Formula & Symmetry & Case & Method & Result & observed \\
\hline
rhombohedral germanium monoselenide & R3m & two-dimensional crystal, 1 layer & rSCAN & calculated band gap 2.59 eV & GeSe (Pnma): band gap 1.26 eV (nanostructure, 4 layers, diffuse reflectance) \\
GeCu2O4 & I-42m & - & GGA-PBE & bulk modulus 88 GPa & - \\